First-principles data

HfSeH2 (R-3m), -3% isotropic strain within the (0001) plane
functional: rVV10
cell volume per atom: 12.5 A^3/atom

YCu2GeP (I4mm)
functional: PBEsol
softest optical mode frequency at q = 0 (negative if unstable): 30.64 cm^-1

Ni4Pt3PdGe2Si2 (I4mm)
functional: r²SCAN+rVV10
cell volume per atom: 13.0 A^3/atom

HgBe3Te4 (P-43m), +3% biaxial (110) strain at constant perpendicular cell length
functional: PBEsol
remark: doubtful
average ε_∞: 9.307
zero-frequency electronic refractive index (directional average): 3.051

ZnBe3Se4 (Amm2)
functional: r²SCAN+SOC
computed smallest direct gap: 2.866 eV

Al3In2Sc2N7 (R3m)
functional: PET-OMat-S (machine-learned potential)
G_Hill: 124.5 GPa
Young's modulus (Voigt–Reuss–Hill average): 308.6 GPa
stiffness matrix element C11: 384.3 GPa
stiffness matrix element C12: 126.4 GPa
stiffness matrix element C13: 76.74 GPa
stiffness matrix element C33: 445.6 GPa

InGa2Te2Se (Cm)
functional: r²SCAN+D3(BJ)
computed band gap: 1.25 eV

Ta2Ru3Al (Cmmm)
functional: r²SCAN
E_form: -0.61 eV atom⁻¹

GaInS2 (Pmn2_1)
functional: PBEsol
bulk modulus K: 36 GPa

Bi4S5Te (C2/m)
functional: AM05
computed band gap: 0.61 eV

Ta3Pd (Pm-3n)
functional: MACE-MPA-0 (machine-learned potential)
cell volume per atom: 17.0 A^3/atom

ZnCN2 (R-3m), -2.4% isotropic strain within the (11-20) plane
functional: mBEEF
cell volume per atom: 10.7 A^3/atom
experiment: unstrained ZnCN2 (I-42d): volume 13.16 Å³/atom (293 K, diffraction)

L12 Ni3Mn
functional: optB88-vdW
net magnetic moment μ: 1.18 μB per atom
experiment: saturation moment per atom 1.02 μB (atomically ordered)

MgSi2 (R-3m), same cell size and shape as MgGe2
functional: r²SCAN
basal-plane resistivity due to electron-phonon scattering at room temperature: 54.55 micro-ohm cm
phonon contribution to the c-axis resistivity at room temperature: 27.78 micro-ohm cm
electron-phonon coupling parameter: 0.646
electronic MFP λ_e (T = 300 K): 5.376 nm

AgZrZn2 (Amm2)
functional: r²SCAN
electron-phonon coupling parameter: 0.660
electronic MFP λ_e (T = 300 K): 3.913 nm

LiHg2TlS4 (I-42m)
functional: PBEsol
electron effective mass: 0.08 m_e

ZnCsSb (P-6m2)
functional: PET-MAD-S 1.6 (machine-learned potential)
G_Hill: 18.63 GPa
Young's modulus (Voigt–Reuss–Hill average): 44.88 GPa
stiffness matrix element C11: 69.08 GPa
stiffness matrix element C12: 17.41 GPa
stiffness matrix element C13: 6.68 GPa
stiffness matrix element C33: 39.65 GPa

BiPbPtO6 (P312), +1.2% isotropic strain within the (0001) plane
functional: HSE06
computed band gap: 0.00 eV

W2CaBaO8 (I-4)
functional: PBEsol
E_form: -2.67 eV atom⁻¹

MoNb4 (I4/m), +1% isotropic strain within the (001) plane
functional: PBEsol+SOC
D(E) averaged from about 0.2 eV below to about 0.2 eV above E_F: 1.126 states/eV per atom

Al3In3As5Sb (Cm)
functional: r²SCAN
E_form: -0.45 eV atom⁻¹

LiIn2BiI6 (R3)
functional: HISS
stiffness matrix element C13: 4.22 GPa
stiffness matrix element C33: 12.15 GPa
stiffness matrix element C44: 3.87 GPa
Poisson's ratio ν_H in the Hill approximation: 0.279
aggregate compressional wave velocity V_P: 1.824 km s⁻¹
shear sound speed (polycrystalline): 1.009 km s⁻¹

Hg2Zn3S2Te3 (R3m), +1.5% shear strain between [1-100] and [11-20]
functional: B3LYP+SOC
computed band gap: 0.22 eV

ZnTi3N (P6_3/mmc)
functional: PBEsol
computed band gap: 0.00 eV